Calculated properties

Within r2SCAN meta-GGA, monoclinic intermetallic Pd4CuGa (C2/m) is found to have a volume of 14 Å³/atom. Within PET-OMAD-S (machine-learned potential), monoclinic HfZrN2 (hafnium zirconium nitride) (C2/m) (biaxial ε∥ = +0.5%, (001) plane) is found to have a volume of 12 Å³/atom. CrB2 (R-3m) (-2.4% biaxial strain in the (10-10) plane) was studied in SevenNet-0 (machine-learned potential), where its volume equals 8 Å³/atom. When unstrained CrB2 (P6/mmm) is measured, the volume is 7.82 Å³/atom (diffraction). monoclinic Sr5N2Se2 (C2/m) (under 8 GPa pressure) was studied in r2SCAN meta-GGA, where its volume equals 23 Å³/atom. Within r2SCAN meta-GGA, tetragonal SnSbO4 (I-4m2) is found to have a volume of 14 Å³/atom. Within DFT (PBEsol), tetragonal intermetallic Au7Cu (I4/mmm) is found to have a volume of 16 Å³/atom. tetragonal Ti2Ta2N3 (titanium tantalum nitride) (I4/mmm) was studied in DFT (PBEsol), where its volume equals 11 Å³/atom. Within DFT (PBEsol), orthorhombic SrMnPtAs2 (strontium manganese platinum arsenide) (F222) is found to have a volume of 20 Å³/atom.